How well do first-principles methods describe CaCrF6 (R-3)?

Lattice constant a. Calculations give 5.279 Å with r²SCAN. Experiment gives 5.336 Å.

Lattice constant c. Calculations give 14.06 Å with PBEsol and 14.23 Å with r²SCAN. Experiment gives 14.153 Å.

Volume. Calculations give 17.33 Å³/atom with SevenNet-0 (machine-learned potential), 14.3 Å³/atom with r²SCAN, 15.19 Å³/atom with PBEsol, 12.81 Å³/atom with LDA+U, 12.17 Å³/atom with LDA, 14.28 Å³/atom with r2SCAN+U, 16.01 Å³/atom with HSE06, 16.35 Å³/atom with PET-OMat-S (machine-learned potential), 14.29 Å³/atom with r2SCANh, 15.14 Å³/atom with BEEF-vdW and 13.34 Å³/atom with r2SCAN+rVV10. Measurements give 14.54 Å³/atom (diffraction).